InBP2 (P3m1) by r²SCAN (remark: without LO-TO splitting) -> top optical phonon 712 cm⁻¹
CdIn2S4 (Fd-3m) by PBE -> lattice constant a 11.02 Å, density 4.667 g/cm³, mean distance to the nearest neighbour 2.595 Å [experiment: a = 10.797 Å, density 4.93 g/cm³ (spinel)]
NbGaO4 (C2/m) by PET-OMat-S (machine-learned potential) -> volume 13.0 Å³ per atom [experiment: NbGaO4 (C2): volume 12.59 Å³/atom (diffraction)]
Ni5CoIr2Si8 (Pm), +2% uniaxial strain parallel to [010] by PBE -> volume 12.9 Å³ per atom
rutile TiO2 (P42/mnm), (001) biaxial strain, ε = +1% by GFN1-xTB (tight binding) -> computed band gap 1.52 eV [experiment: unstrained TiO2 (rutile, P42/mnm): band gap 3.0 eV]
InYN2 (P3m1) by GW (G0W0@PBE) -> computed band gap 1.04 eV
CoFe2 (R32) by PBEsol -> volume 9.8 Å³ per atom
TaTiC2 (R-3m), -0.8% uniaxial strain parallel to [1-100] by PBEsol -> mean transverse strain 0.187 %
ordered Hf0.5Zr0.25Ti0.25O2 (Cmm2), -1% uniaxial strain parallel to [100] by PBE -> hole mass (harmonic mean over directions) 2.090 m_e, energy relative to the unstrained cell 1.512 meV/atom, uniaxial stress, positive in tension -3.670 GPa
FeCr3WTa (P-3m1) by PBE -> volume 13.2 Å³ per atom
Ti2Te2P, sheet by LDA -> density of states within about 0.2 eV of the Fermi level 0.469 states/eV per atom
ordered CuIn0.5Ga0.5O2 (P-3m1) by GW (G0W0@PBE) -> computed smallest direct gap 2.314 eV
NiYC2 (Amm2), (001) biaxial strain, ε = -3% by r²SCAN -> lattice constant a 3.500 Å, lattice constant b 4.355 Å, lattice constant c 6.117 Å, density 6.113 g/cm³, mean distance to the nearest neighbour 1.808 Å, shortest distance from Ni to its first shell of neighbours 1.916 Å [experiment: NiYC2 (orthorhombic CeNiC2-type, Amm2): a = 3.573, b = 4.508, c = 6.035 Å (Amm2 setting, powder XRD, on the paper's own axes)]
spinel CdAl2Se4 by BLYP -> computed smallest direct gap 1.724 eV [experiment: CdAl2Se4 (I-4): band gap 2.95 eV (single crystal, 295 K, transmittance and reflectance)]
NiCo2IrSi8 (C2/m) by LAK (remark: doubtful: it includes the strain energy of another functional's geometry) -> energy of formation -0.27 eV per atom
wurtzite InSb, +2% (0001) biaxial strain, out-of-plane dimension fixed by AM05 (remark: without LO-TO splitting) -> top optical phonon 167 cm⁻¹ [experiment: unstrained InSb (zincblende, F-43m): highest zone-centre phonon 179.6 cm⁻¹ (300 K, polarized micro-Raman)]
NiCoFe2 (P2/m) by PBEsol -> energy of formation 0.04 eV per atom
In3Ru (P42/mnm), -3% uniaxial strain parallel to [001] by r²SCAN -> hole mass (harmonic mean over directions) 0.630 m_e, energy relative to the unstrained cell 5.175 meV/atom, uniaxial stress, positive in tension -2.351 GPa
ordered ZnS0.5Se0.5 (Pmn21) by r²SCAN (remark: without LO-TO splitting) -> top optical phonon 319 cm⁻¹
AlScYN3 (C2/m), pressurized to 1.5 GPa by PBE -> longest distance from Y to its first shell of neighbours 2.506 Å, change in volume -0.874 %
BaSb2O6 (P-31m), (0001) biaxial strain, ε = -1.2% by PBE -> volume 16.1 Å³ per atom [experiment: unstrained BaSb2O6 (P-31m): volume 15.59 Å³/atom (294 K, diffraction)]
Ta5Ti3C4 (P3m1) by PET-OMat-S (machine-learned potential) -> bulk modulus 200 GPa
SnNbBa2O6 (P4/mmm) by PBEsol -> density 6.812 g/cm³, mean distance to the nearest neighbour 2.214 Å, lattice constant a 4.127 Å, lattice constant c 8.332 Å, mean distance from the Ba site to its 12 nearest neighbours 2.928 Å
GeBiSbS4 (I-4m2) by PBE -> volume 24.4 Å³ per atom